First-principles data

diamond-cubic Ge by DFT (PBE) -> calculated energy band gap 0.00 eV
monoclinic CdHgZnS3 (010) in Cm, 8.1 Å thick film by PBE+D3 -> calculated energy band gap 1.69 eV
monoclinic WMo2S6 in Cm by GLLB-SC -> calculated energy band gap 1.29 eV
Mg2TeSe in P-4m2 by HSE06@PBE -> calculated energy band gap 2.70 eV
zinc-blende AlP by PBE0 -> calculated energy band gap 3.07 eV; vs expt.: band gap = 2.45 eV (zincblende, 298 K, indirect)
tetragonal Pb2TiSnO6 in P4mm by LAK -> calculated energy band gap 2.24 eV
orthorhombic Pd2InAs (100) in Pmn21, 5.3 Å thick film by DFT-LDA -> calculated energy band gap 0.00 eV
monoclinic ordered Sr0.25Ca0.75O in C2/m by HSE06@PBE -> calculated energy band gap 5.41 eV
Sr4TeSe3 in Pm-3m by PBE0@PBE -> calculated energy band gap 3.56 eV
zinc-blende HgTe (110), 11.8 Å thick film by HSEsol -> calculated energy band gap 0.85 eV; vs expt.: bulk HgTe (F-43m): band gap = 0.0 eV (300 K)
Ga2O3, (100) film, about 12 Å thick, with In for the outermost Ga by HSE06@PBE -> calculated energy band gap 3.69 eV
trigonal Ga2AlAs3 in P3m1 by SCAN -> calculated energy band gap 0.70 eV
wurtzite GaP (11-20), 9.6 Å thick film by HSE06@PBE -> calculated energy band gap 2.26 eV; vs expt.: GaP (P63mc): band gap = 2.19 eV (nanostructure, film, 10 K, photoluminescence excitation)
wurtzite Si0.5Ge0.5 (10-10), hydrogen-terminated film, 10.3 Å thick by PBE0@PBE -> calculated energy band gap 2.07 eV; vs expt.: Si0.5Ge0.5 (alloy, amorphous): optical gap = 1.45 eV (film, hydrogenated a-Si,Ge:H, about 50 at.% Ge, glow discharge, Tauc plot)
orthorhombic Ca8BiSb3O2 in Amm2 by DFT (PBE) -> calculated energy band gap 0.91 eV
TiMoSi4 in F222, (110) surface, 4.0 Å film by DFT (PBE) -> calculated energy band gap 0.00 eV